First-principles data

cubic ZnMn2S4 [Fd-3m] by PBE => theoretical band-gap energy 0.0 eV
MoReSn2S8 [Pmm2], +1% uniaxial strain along [001] by LDA => theoretical band-gap energy 0.0 eV
HfSnO4 [Cmmm] by HSE06@PBE => theoretical band-gap energy 4.2 eV
2H-silver aluminate by LDA => theoretical band-gap energy 1.6 eV; vs lab value: AgAlO2 (Pna21): band gap = 2.95 eV (powder)
trigonal InCuSnBi [P3m1] by LAK => theoretical band-gap energy 0.0 eV
rhombohedral ordered RuGe0.75Sn0.25 [R3] by vdW-DF-cx (remark: doubtful: the gap is so narrow that the bands may be crossed or inverted) => theoretical band-gap energy 0.1 eV
orthorhombic NbMo [Cmmm], under biaxial strain of -3% in the (001) plane by SCAN => theoretical band-gap energy 0.0 eV
trigonal ordered Sn0.2Si0.8C [P3m1] by B3LYP => theoretical band-gap energy 2.1 eV
monoclinic AsTaCl8 [P2] by PBE => theoretical band-gap energy 2.3 eV
L12 Au3Cu by optB88-vdW => theoretical band-gap energy 0.0 eV; vs lab value: band gap = 0 eV (ordered L1_2, metallic, no gap)
WSe3 [P4/ncc], -1.5% biaxial strain in the (001) plane, other dimensions held by HSE06@PBE => theoretical band-gap energy 0.7 eV
orthorhombic Hf2AlTiC4 [Pmmm], +1% uniaxial deformation along [100], cell otherwise fixed by BLYP => theoretical band-gap energy 0.0 eV